Computed values

HSE06@PBE gives sinoite (Si2N2O) ((001) biaxial strain, ε = +2%) a calculated Eg^dir of 6.224 eV.
PET-MAD-S 1.6 (machine-learned potential) predicts that TiSe2 [Pa-3] (under an applied pressure of 2 GPa) (remark: doubtful: it includes the strain energy of another functional's geometry) has an enthalpy referenced to the octahedrally coordinated 1T polymorph of 319.8 meV/atom.
DFT-PBEsol predicts that PX-phase TiPbO3 ((001) biaxial strain, ε = +2%) has a conduction-band effective mass of 1.05 m_e.
DFT-PBEsol gives TiSi3O8 [P-6m2] (P-6m2 order with 50% unlike pairs) an energy relative to the P3m1 ordering with 50% unlike pairs of 0.270 meV/atom.
MACE-MPA-0 (machine-learned potential) predicts that NiPdSi4 [R-3m] (remark: doubtful: it relaxed to a cell whose proportions differ from the given one's by over 8%) has an elastic tensor component C44 of 40.18 GPa, a VRH Poisson's ratio of 0.401, a longitudinal wave velocity of the polycrystalline aggregate of 6.061 km s⁻¹, a transverse elastic wave velocity in the polycrystal of 2.469 km s⁻¹ and a Debye temperature (elastic) of 338.0 K.
PET-MAD-S 1.6+D3(BJ) (machine-learned potential) gives Ge5SiN8 [R-3m] a lowest ω_opt(Γ) (< 0 if imaginary) of 158.0 cm^-1.
PBE+U gives NiLa4NaO8 [Cmmm] a largest local magnetic moment (spin contribution) of 0.990 Bohr magnetons.
DFT-PBEsol predicts that κ-AlFe3C (remark: doubtful) has an atomic volume of 10.1 Å^3/atom.
PET-OMAD-S+D3(BJ) (machine-learned potential) gives cristobalite-type BAsO4 (ε_[110] = +3%, uniaxial) an atomic volume of 11.5 Å^3/atom. When unstrained BAsO4 (I-4) is measured, the volume is 11.26 Å³/atom (diffraction).
PET-OMat-S (machine-learned potential) gives SrGaNO2 [P4/mmm] a lowest ω_opt(Γ) (< 0 if imaginary) of 75.08 cm^-1.
DFT (r2SCAN) gives Mo2SiGe3 [Pm] ((001) biaxial strain, ε = +1%) an a of 6.341 angstrom, a b of 3.462 angstrom, a unit-cell edge length c of 8.493 angstrom, a calculated density of 7.799 g cm⁻³, a mean nearest-neighbour (NN) spacing of 2.580 angstrom and a shortest center-to-vertex distance in the Si coordination polyhedron of 2.511 angstrom.
DFT (r2SCAN) gives Hf3C2 [P63/mmc] a calculated band gap of 0.00 eV.
MACE-MPA-0 (machine-learned potential) gives Pt3Pd4NiSi8 [Pm] a bulk modulus of 159 GPa.
optB88-vdW gives BN [Fmm2] a lowest ω_opt(Γ) (< 0 if imaginary) of 713.2 cm^-1.
DFT (r2SCAN) gives AgK2SbBr6 [Fm-3m] a conduction-band effective mass of 0.28 m_e.
DFT (r2SCAN) predicts that δ-TiH2 (remark: without LO-TO splitting) has a top zone-centre optical mode of 1325 cm^-1.